Computed values

PbVO2(SeO3)F (space group Pbca) by BLYP → energy of formation -1.77 eV/atom
Zn3P2S8 (space group P-4n2, tetragonal) by r²SCAN-L → volume 21.4 Å³/atom; vs experimental value: volume = 21.31 Å³/atom (diffraction)
cubic barium metastannate by HSE06 → lattice constant a 4.121 Å; vs experimental value: a = 4.115 Å (cubic perovskite)
Tl3TaS4 (space group I-43m, cubic), r2SCAN+rVV10 optimized structure by HISS → theoretical band gap 3.44 eV; vs experimental value: band gap = 2.6 eV